Simulation summary

Crystal & Symmetry & System & Functional & Remark & Result & lab value \\
\hline
Ag2Hf2O5 & P-1 & no spin & DFT-r2SCAN & - & ΔEf -2.47 eV/atom & - \\
CaPt3P2F2 & Pc, no. 7 & - & DFT-r2SCAN & the magnetic order is undecided & total magnetic moment per atom 0.01 μB per atom & - \\
TiW2O6 & P-421m, no. 113 & - & r2SCAN+U & - & site magnetic moment (max.) 1.01 μB; Js 0.00 T; absolute value of the spin polarization at EF 0.00 % & - \\
ScNiBe2 & R-3m, no. 166 & (11-26)-oriented surface, spin-restricted & DFT-r2SCAN & - & work function Φ 3.80 eV & - \\
Li3MnC & P4/nmm, no. 129 & - & DFT-r2SCAN & - & incompressibility 51 GPa & - \\
BaZnW2Te6 & P1, no. 1 & - & the learned potential PET-MAD, at its own relaxed structure and not DFT's & - & volume after relaxation with a machine learning potential 31.17 Å^3/atom; formation energy ΔEf with structures relaxed and evaluated by a machine-learned interatomic potential -0.464 eV/atom; ΔE_MLIP vs. competing phases (all phases MLIP-relaxed) 165 meV per atom & - \\
Lu2VMnC3 & Cm, no. 8 & element: C & r2SCAN, with a core hole & - & average C 1s binding energy (core-hole method) 281.73 eV; site-to-site spread in C 1s binding energy (max − min) 0.51 eV & - \\
Nb2Se5 & C2/m, no. 12 & - & r2SCAN+rVV10 & - & layer exfoliation energy 23.4 meV Å⁻² & - \\
Cu2SiS3 & Cmc21, no. 36 & - & DFT-r2SCAN & - & ρ_calc 3.99 g/cm³; ΔE vs. competing phases 8 meV per atom; E_coh 4.10 eV/atom & density = 3.81 g/cm³ (high-temperature form) \\
SnGe2Sb & Imma & - & r2SCAN+rVV10 & - & ΔEf 0.06 eV/atom & - \\
ScRhP & Pnma, no. 62 & - & DFT-r2SCAN & - & ΔEf -1.40 eV/atom & - \\
MnAlO2(BO3) & P-1, no. 2 & - & r2SCAN+U & - & atomic volume 8.4 Å^3/atom & - \\
SrSO4 (strontium sulfate) & Pbcn, no. 60 & - & DFT-r2SCAN & - & ρ_calc 3.77 g/cm³; E_coh 5.09 eV/atom & SrSO4 (celestine, Pnma): density = 3.96 g/cm³ \\
Cr2SnSe5 & P-1, no. 2 & - & r2SCAN+rVV10 & - & total magnetic moment per atom 0.00 μB per atom & - \\
NaCdAs & P4/nmm, no. 129 & - & DFT-r2SCAN & - & modulus of rigidity 19 GPa; modulus of elasticity in tension 49 GPa & - \\
Ag2MgSiS4 & I-42m, no. 121 & - & DFT-r2SCAN & - & ρ_calc 3.79 g/cm³; ΔE vs. competing phases 29 meV per atom; E_coh 3.75 eV/atom & - \\
CaMgCu2As2 & R-3m, no. 166 & - & DFT-r2SCAN & - & theoretical band gap Eg 0.00 eV & - \\
HoRh2 & Fd-3m & - & DFT-r2SCAN & - & atomic volume 17.3 Å^3/atom & volume = 17.06 Å³/atom (diffraction) \\
AgTeO3 & R3 & - & r2SCANh & - & theoretical min. direct gap 2.81 eV; theoretical band gap with SOC 2.39 eV; ρ_calc 6.53 g/cm³; ΔE vs. competing phases 114 meV per atom & - \\
Ca3Nb4O12F2 & R-3m, no. 166 & - & G0W0 with the Bethe-Salpeter equation (from r2SCAN) & estimated for the indirect exciton, with the direct one at 4.04 eV & theoretical optical band gap (G0W0-BSE) 3.70 eV & - \\
HfV2Co & R3m, no. 160 & - & DFT-r2SCAN & - & ρ_calc 9.56 g/cm³; ΔE vs. competing phases 12 meV per atom; E_coh 5.30 eV/atom; density of states at the Fermi level 0.71 per eV per atom & - \\
K3Rh2 & P4/nmm & - & DFT-r2SCAN & - & ρ_calc 2.50 g/cm³; ΔE vs. competing phases 253 meV per atom; E_coh 2.43 eV/atom; density of states at the Fermi level 0.74 per eV per atom & - \\
V2SnC MAX phase & - & - & DFT-r2SCAN & the magnetic order is undecided & site magnetic moment (max.) 0.31 μB; Js 0.00 T; absolute value of the spin polarization at EF 0.00 %; ferromagnetic stabilization energy relative to the lowest competing magnetic order -1 meV per magnetic atom & - \\
Te2SO7 & Pmn21, no. 31 & - & HSE06+D3 & - & theoretical band gap Eg 5.02 eV & - \\
CuMoO3 & R-3c & - & r2SCAN+U & - & atomic volume 10.7 Å^3/atom & - \\
LiMnN & P4/nmm, no. 129 & - & DFT-r2SCAN & - & site magnetic moment (max.) 3.37 μB; Js 0.00 T & - \\
Ba3MgMn6Cu2As6Te2 & Imm2, no. 44 & - & DFT-r2SCAN & - & atomic volume 23.6 Å^3/atom & - \\
PdSnGe & P3m1, no. 156 & - & DFT-r2SCAN & - & ρ_calc 7.74 g/cm³; ΔE vs. competing phases 73 meV per atom; E_coh 4.01 eV/atom; density of states at the Fermi level 0.33 per eV per atom & - \\
Ti2Ni3Bi3 & P4/nmm, no. 129 & - & r2SCAN+rVV10 & - & theoretical band gap Eg 0.00 eV & - \\
VMn4B3 & I4/mcm, no. 140 & (211)-oriented surface & DFT-r2SCAN & - & surface formation energy 2.81 J/m^2 & - \\
Nb4Ni2C & Fd-3m & - & DFT-r2SCAN & - & atomic volume 14.2 Å^3/atom & - \\
WMnB4 & R-3m, no. 166 & - & DFT-r2SCAN & - & atomic volume 8.5 Å^3/atom & - \\